Calculated properties

HSE06 gives rock-salt SrO in Fm-3m (+1.2% shear strain between [001] and [110]) a theoretical band gap of 4.74 eV. In the lab, unstrained SrO (Fm-3m) shows a band gap of 5.8 eV. SCAN predicts that trigonal ZrSn3S7Se in No. 156 ([11-20]–[1-100] shear strain: +1.12%) has a theoretical band gap of 0.91 eV. DD-PBE0 gives cubic Rb4H3I in No. 221 a theoretical band gap of 5.19 eV. HSE06 predicts that monoclinic HgBr3 in No. 5 (remark: doubtful: it relaxed to a cell whose proportions differ from the given one's by over 8%) has a theoretical band gap of 3.17 eV. HSE06 gives ScMoN3 in Cmcm (on the lattice of YMoN3) a theoretical band gap of 1.40 eV. HSE06 predicts that TiTaZn4 in P4/mmm (on the lattice of TiVZn4) has a theoretical band gap of 0.00 eV. sX-LDA predicts that TiMoHfC3 in P3m1 has a theoretical band gap of 0.00 eV. HSE06 gives trigonal As2O3 in No. 159 (at p = 7.5 GPa) a theoretical band gap of 3.56 eV. Experiment gives As2O3 (monoclinic, P21/c) at ambient pressure a band gap of 4.0 eV. v2-sregTM gives AlBiSe in P21/m (+2.4% uniaxial strain along [010]) a theoretical band gap of 0.89 eV. DD-PBE0 predicts that trigonal CaMg5P4 in No. 164 has a theoretical band gap of 2.00 eV. PBEsol predicts that HfZr3N in Pm-3m has a theoretical band gap of 0.00 eV. r²SCAN gives monoclinic Ta2Nb7 in No. 12 (+2% equibiaxial strain in (100), other strain components zero) a theoretical band gap of 0.00 eV. PBEsol gives BaZrO3 in R-3c a theoretical band gap of 3.27 eV. In the lab, BaZrO3 (Pm-3m) shows a band gap of 4.97 eV (powder, 295 K, diffuse reflectance). vdW-DF3-opt1 gives cubic Mg2C in No. 225 a theoretical band gap of 0.79 eV. PBEsol+DMFT predicts that hexagonal Ti2CSi in No. 194 has a theoretical band gap of 0.00 eV. LDA predicts that rhombohedral CsSnP in No. 160 has a theoretical band gap of 0.55 eV.